With PBE+D3(BJ), we obtain for CuSe (Cmcm) a density of states N(E) averaged over approximately EF ± 0.4 eV of 0.365 states/eV per atom and an E − E(P63/mmc) of -13.19 meV/atom.

Calculations on orthorhombic lead palladium oxide (Imma) with GGA-PBEsol yield a density of states N(E) averaged over approximately EF ± 0.4 eV of 0.098 states/eV per atom.

Calculations on orthorhombic MnAl6 (Cmcm) with GGA-PBEsol yield a density of states N(E) averaged over approximately EF ± 0.4 eV of 0.334 states/eV per atom.

With rev-vdW-DF2, we obtain for Sn4Si4C5Ge3 (P3m1) a density of states N(E) averaged over approximately EF ± 0.4 eV of 0.189 states/eV per atom.

Calculations on monoclinic Ga4In2N3Sb3 (Cm) with PBEsol+D3(BJ) (remark: doubtful) yield a density of states N(E) averaged over approximately EF ± 0.4 eV of 0.257 states/eV per atom.

With r²SCAN, we obtain for ZrWSn2Se4S4 (C2/m) (remark: doubtful: the average over energy may be far from the value at the Fermi level itself, and can even change the other way) a density of states N(E) averaged over approximately EF ± 0.4 eV of 0.393 states/eV per atom.

With GGA-PBEsol, we obtain for monoclinic Hf3Co4Ni2Si6 (C2/m) a density of states N(E) averaged over approximately EF ± 0.4 eV of 0.613 states/eV per atom and an energy per atom referenced to the F222 atomic arrangement of -3.056 meV/atom.

With GGA-PBEsol, we obtain for trigonal Nb4V2C3N3 (P3m1) (+1% (11-20) biaxial strain) a density of states N(E) averaged over approximately EF ± 0.4 eV of 0.518 states/eV per atom, an E(ε) − E(0) of 3.496 meV/atom and an average in-plane stress (tensile positive) of 5.324 GPa.

With GGA-PBEsol, we obtain for monoclinic Ta2Nb5C7 (C2/m) (38% unlike-species pairs, C2/m ordering) a density of states N(E) averaged over approximately EF ± 0.4 eV of 0.348 states/eV per atom and a ΔE relative to the C2/m ordered structure (33% unlike pairs) of -0.486 meV/atom.

Calculations on Mo3IrO8 (R-3) with GGA-PBE yield a density of states N(E) averaged over approximately EF ± 0.4 eV of 0.362 states/eV per atom, a spin polarization P close to the Fermi level of 43.72 % and a largest atomic spin magnetic moment of 0.921 μ_B.

Calculations on orthorhombic CoNi4Si10 (Immm) (+3% axial strain in the [001] direction) with WC yield a density of states N(E) averaged over approximately EF ± 0.4 eV of 0.240 states/eV per atom.

With r²SCAN, we obtain for tetragonal Ta3Si5C8 (P-4) a density of states N(E) averaged over approximately EF ± 0.4 eV of 0.347 states/eV per atom.

With PBE+D4, we obtain for NaCl-type indium monophosphide a density of states N(E) averaged over approximately EF ± 0.4 eV of 0.458 states/eV per atom, an isotropic shear modulus μ (Hill approximation) of 41.51 GPa, a Young's modulus (Voigt–Reuss–Hill average) of 106.7 GPa, a Poisson's ratio from the Hill-averaged bulk and shear moduli of 0.285, an aggregate compressional wave velocity VP of 4.850 km s⁻¹ and a transverse sound velocity vt of the polycrystalline aggregate of 2.658 km s⁻¹. Experiment gives InP (F-43m) a shear modulus of 33 GPa, a Young's modulus of 89 GPa and a Poisson's ratio of 0.292 (isotropic average of measured elastic constants). Experiment gives InP (zincblende, F-43m) a longitudinal speed of sound of 5.13 km/s (300 K) and a transverse speed of sound of 3.103 km/s (300 K, one of two shear modes).

With GGA-PBE, we obtain for orthorhombic AuNi9In2 (Cmmm) (at p = 6 GPa) a density of states N(E) averaged over approximately EF ± 0.4 eV of 1.150 states/eV per atom, a spin polarization P close to the Fermi level of -36.72 % and a largest atomic spin magnetic moment of 0.354 μ_B.

With GGA-PBEsol, we obtain for trigonal HfTa5C6 (P-3m1) (+2.4% uniaxial deformation along [0001], cell otherwise fixed) a density of states N(E) averaged over approximately EF ± 0.4 eV of 0.301 states/eV per atom, an E(ε) − E(0) of 11.34 meV/atom and a uniaxial tensile stress (negative in compression) of 13.27 GPa.

With r²SCAN, we obtain for W2TiVO8 (Pmmm) (remark: doubtful: the cells may be in different spin or electronic states, so their differences needn't come from the stated change) a density of states N(E) averaged over approximately EF ± 0.4 eV of 0.575 states/eV per atom.